Compound, Symmetry, Case, Functional, Remark, Result, measured
rhombohedral AlFeBi2O6, R3, -, PET-OMat-S (machine-learned potential), not the ground state, atomic volume 12.1 Å³ per atom, -
Ga4Te3S, Cmmm, -, r²SCAN, doubtful: it includes the strain energy of another functional's geometry, ΔE_f -0.29 eV per atom, -
cubic Ga3Te4, Fd-3m, -, DFT-LDA, -, atomic volume 27.8 Å³ per atom, -
cubic GaMoTa2, Fm-3m, -, r2SCAN+SOC, -, atomic volume 16.5 Å³ per atom, -
WMoN2, P3m1, -, PET-OMAD-S (machine-learned potential), -, elastic tensor component C44 213.8 GPa; VRH Poisson's ratio 0.275; polycrystalline longitudinal sound velocity 6.881 km s⁻¹; isotropic aggregate V_S 3.831 km s⁻¹; Debye characteristic temperature from elastic data 590.9 K, -
cubic Al2CoRu, Fm-3m, -, GGA-PBEsol, -, atomic volume 12.4 Å³ per atom, -
A-type Y2O3, -, -, r²SCAN, -, calculated energy band gap 4.69 eV, "Y2O3 (cubic, Ia-3): band gap = 5.6 eV"
B2 CoTi, Pm-3m, -, GGA-PBE, -, a-axis lattice constant 2.981 Å; shortest Co nearest-neighbor distance 2.582 Å, a = 3 Å (cP2)
delafossite CuRhO2, R-3m, -1.6% uniaxial strain along [1-100], r²SCAN, -, a-axis lattice constant 3.056 Å; c lattice constant 17.14 Å; mass density 7.059 g cm⁻³; average nearest-neighbour interatomic distance 1.887 Å; minimum distance from Cu to its nearest neighbors 1.834 Å; longest Cu–neighbour distance in the first coordination sphere 1.834 Å, "unstrained CuRhO2 (R-3m): a = 3.075, c = 17.165 Å (diffraction)"
LiNbO3, P21/c, "+3% uniaxial strain along [010], other dimensions held", GGA-PBEsol, -, calculated energy band gap 3.32 eV, "unstrained LiNbO3 (R3c): optical gap = 3.8 eV (single crystal, approximate, absorption edge at 330 nm)"
orthorhombic Ni3IrRu4, Fmm2, -, GGA-PBEsol, -, DOS within ~0.2 eV of E_F 1.253 states/eV per atom, -
Tl2O3, R-3c, -, SevenNet-0 (machine-learned potential), without LO-TO splitting, highest phonon wavenumber at q = 0 (without LO–TO splitting) 492 cm^-1, -
orthorhombic W3TaS8, Pmm2, -1% biaxial strain parallel to (010), PBE+D3(BJ), -, atomic volume 17.4 Å³ per atom, -
tetragonal Ge4SnSe5, I4/mmm, -, GGA-PBEsol, -, ΔE_f -0.26 eV per atom, -
KCd4P3, R-3m, -1.5% biaxial strain in the (0001) plane, GGA-PBEsol, -, lattice strain Δd/d_0 of the (0001) planes 1.147 %, -
monoclinic Sn2ZnMgO6, Cm, -, GGA-PBE, doubtful, hole conductivity effective mass (directional harmonic mean) 3.140 mₑ, -